Simulation summary

We ran PBE on GdMg8 in P-3m1 and found that its maximum local magnetic moment is 7.15 μ_B, its J_s is 0.00 T, its magnitude of the spin polarization at the Fermi level is 0.0 % and its ferromagnetic stabilization energy relative to the lowest competing magnetic order is -10.9 meV per magnetic atom.
When SrCaNi2O6 in P3m1 is calculated with r2SCAN, the heat of formation is -1.90 eV atom⁻¹.
We ran HSE06 with spin-orbit coupling on Cs2NaAcI6 in R-3 and found that its calculated bandgap energy is 4.46 eV.
When Cu(NO3)2 in P21/c is calculated with r²SCAN+rVV10, the heat of formation is -0.38 eV atom⁻¹. In experiments on Cu(NO3)2 (phase not stated), the formation enthalpy is -73.4 kcal/mol (298 K).
We ran r2SCAN on Ra₅PdTl₂ in #69 and found that its theoretical density is 7.42 g/cm^3, its formation energy ΔE_cp relative to the most competing phases is 25 meV/atom, its cohesive energy is 2.28 eV atom⁻¹ and its density of states at the Fermi energy is 0.57 per eV per atom.
When Ti₂Se in #160 is calculated with r²SCAN+D4, the heat of formation is -0.77 eV atom⁻¹.
When FeNi4P in C2/m is calculated with r2SCAN, the heat of formation is -0.17 eV atom⁻¹.
We ran r²SCAN+D4 on As₄O₃S₃ in #148 and found that its calculated bandgap energy is 2.57 eV.
When B2SeS in R3m is calculated with HSE06, the calculated E_g^dir is 4.08 eV.
When SrMg2FeH8 in P-3m1 is calculated with HSE06, the calculated E_g^dir is 3.97 eV.
When CsFeSeO₄ in #5 is calculated with PBE, the net magnetic moment μ is 0.00 μB/atom.
When gamma-cesium lead iodide is calculated with HSE06, the calculated E_g^dir is 3.28 eV.
We ran r2SCAN on RaPoF₆ in #166 and found that its theoretical density is 6.55 g/cm^3 and its cohesive energy is 4.13 eV atom⁻¹.
We ran r2SCAN on CrThN3 in P4mm and found that its maximum local magnetic moment is 0.79 μ_B, its J_s is 0.00 T and its ferromagnetic stabilization energy relative to the lowest competing magnetic order is -63 meV per magnetic atom.
We ran r2SCAN on MnPdGe in #62 and found that its heat of formation is -0.38 eV atom⁻¹.
When sodium tetrafluoroberyllate in #164 is calculated with HSE06, the calculated bandgap energy is 8.79 eV.
We ran r²SCAN+U on MgMn(BO₃)₂ in #148 and found that its maximum local magnetic moment is 2.66 μ_B, its J_s is 0.00 T and its ferromagnetic stabilization energy relative to the lowest competing magnetic order is -0.5 meV per magnetic atom.
We ran r²SCAN+U on iron metagermanate in #9 and found that its net magnetic moment μ is 0.00 μB/atom.
When KBaRe2O6 in Fm-3m is calculated with r2SCAN, the cell volume per atom is 12.5 Å^3/atom.
When Sb₂Te₂Se in #166 (species: O2) is calculated with r²SCAN+D4, the energy liberated on incorporation of O₂ is 4.31 eV per molecule and the O₂ uptake by weight in the first reaction step is 5.5 %.
When calcium magnesium metasilicate diopside is calculated with r2SCAN, the heat of formation is -3.19 eV atom⁻¹. When it is measured, the formation enthalpy is -3206.2 kJ/mol (diopside, 298 K).
When V₄C₂N in #194 is calculated with r2SCAN, the heat of formation is -0.80 eV atom⁻¹.
We ran r2SCAN on KNiF₅ in #15 and found that its net magnetic moment μ is 0.00 μB/atom.
We ran r2SCAN on WMoNi2Ir2 in Pmma and found that its B_0 is 311 GPa.
We ran r2SCAN on LiAlSiO₄ in #82 and found that its heat of formation is -3.00 eV atom⁻¹. In the lab, LiAlSiO4 (eucryptite) shows a formation enthalpy of -3.1315 eV/atom (298 K).
We ran HSE06 on Nb2SiTe4 in P21/c and found that its calculated bandgap energy is 0.35 eV. When Nb2SiTe4 (P21/c) is measured, the band gap is 0.39 eV (monoclinic layered, 77 K, scanning tunnelling spectroscopy).
When HfZr₅Ir₃ in #69 (compare: mixture) is calculated with RPBE, the GGA-RPBE atomic volume is 20.75 Å^3/atom and the E_form (GGA-RPBE) is -0.679 eV atom⁻¹.
When Sr₂IrH₅ in #107 is calculated with HSE06, the calculated E_g^dir is 1.26 eV.
When HfAuGa in P-6m2 is calculated with r2SCAN, the theoretical density is 13.60 g/cm^3, the cohesive energy is 4.78 eV atom⁻¹ and the density of states at the Fermi energy is 0.29 per eV per atom.
When BaPdGe in #198 is calculated with r2SCAN, the theoretical density is 6.66 g/cm^3, the formation energy ΔE_cp relative to the most competing phases is -103 meV/atom, the cohesive energy is 4.16 eV atom⁻¹ and the density of states at the Fermi energy is 0.22 per eV per atom.
When Fe₃Pd₄Te in #139 is calculated with a learned potential, on a structure that the potential relaxed and DFT didn't, the volume after relaxation with a machine-learning interatomic potential instead of DFT is 14.76 Å^3/atom, the MLIP formation energy (MLIP-relaxed structure, no DFT relaxation) is -0.045 eV atom⁻¹ and the energy relative to competing phases from a machine-learning potential, on a geometry optimized with the potential but not with DFT is 160 meV/atom.
We ran r²SCAN linear response, Monte Carlo on Cu₂FeS₂Cl in #119 (transition: Néel) and found that its AFM transition temperature T_N from linear-response J_ij is 435 K.